Calculated properties

According to DFT (r2SCAN), a (110) slab of RhIrP (F-43m) has a surface energy of 1.95 J/m². According to DFT (r2SCAN), Y5Ru2O12 (C2/m) has a bulk modulus of 167 GPa. At the r2SCANh level, SrMg2Ga2N4 (P4/m) shows a calculated least direct gap of 2.89 eV, a density of 4.81 g/cm³ and an energy above competing phases of -33 meV/atom. Measurements on SrMg2Ga2N4 (tetragonal, I4/m) find a density of 4.77 g/cm³ (173 K, calculated from X-ray cell). At the DFT (r2SCAN) level, La3Au3BiSb3 (C2) shows a lattice thermal conductivity in its best direction at 300 K by the Boltzmann equation in r2SCAN of 1.51 W/(m K). According to DFT (r2SCAN), KNaCaSiS4 (Cc) has a lattice thermal conductivity along a at 300 K by the Boltzmann equation in r2SCAN of 1.49 W/(m K), a lattice thermal conductivity along b at 300 K by the Boltzmann equation in r2SCAN of 1.50 W/(m K), a lattice thermal conductivity along c at 300 K by the Boltzmann equation in r2SCAN of 1.25 W/(m K), a free path beyond which half of the heat is carried at 300 K by the Boltzmann equation in r2SCAN of 17.0 nm, a mean lattice thermal conductivity with one isotope of each element at 300 K by the Boltzmann equation in r2SCAN of 1.54 W/(m K) and a share of the heat-carrying phonons' scattering that is by four-phonon collisions at 300 K by the Boltzmann equation in r2SCAN of 9.6 %. At the PBEsol with the coupling to phonons level, YZr2N3 (I4/mmm) shows a Sommerfeld coefficient γ of 5.76 mJ/(mol K²). According to hybrid DFT (HSE06), GaAlO3 (Pna21) has a calculated least direct gap of 5.45 eV. In experiments on GaAlO3 (alloy, R-3c), the band gap is 6.45 eV (film, XPS energy-loss onset). At the DFT (r2SCAN) level, Zn4GaAl3 (R-3m) shows a formation energy of 0.05 eV per atom. At the Boltzmann equation in r2SCAN+U level, Mg7NiO8 (P4/mmm) shows a mean width of the phonons, as a share of their frequency, at 300 K by the Boltzmann equation in r2SCAN+U of 0.80 %. At the r2SCAN+rVV10 level, the (010) surface of Sb3AsO6 (Pc) shows a surface energy of 0.54 J/m². According to r2SCAN+U, Cs2MnO4 (Pnma) has a volume of 21.1 Å³ per atom. When Cs2MnO4 (Pnma) is measured, the volume is 20.99 Å³/atom (diffraction). At the OFR2 level, Fe2CoGa (F-43m) shows a volume of 11.3 Å³ per atom. In experiments on Fe2CoGa (Fm-3m), the volume is 11.99 Å³/atom (diffraction). At the evGW0 level, Ga3GeCN3 (Pmn21) shows a calculated band gap of 3.44 eV. At the DFT (r2SCAN) level, Th2Pa2SnN4Te (P4/mmm) shows a net magnetic moment of 0.00 μB per atom. According to r2SCAN+rVV10, a (2-1-11) slab of NdYIn2O6 (P31m) (remark: may be polar) has a surface energy of 1.57 J/m². According to r2SCAN+rVV10, Hg2Sn (P-3m1) has a spin polarisation of the current, negative for the minority spin of 0.00 %, a root-mean-square Fermi velocity of 12.07 10⁵ m/s, a lowest plasma frequency of any direction of 7.47 eV, a resistivity times mean free path of 10.7 10⁻¹⁶ Ω m², a resistivity times mean free path, along the best axis of 10.2 10⁻¹⁶ Ω m² and a resistivity times mean free path, along the worst axis of 11.0 10⁻¹⁶ Ω m².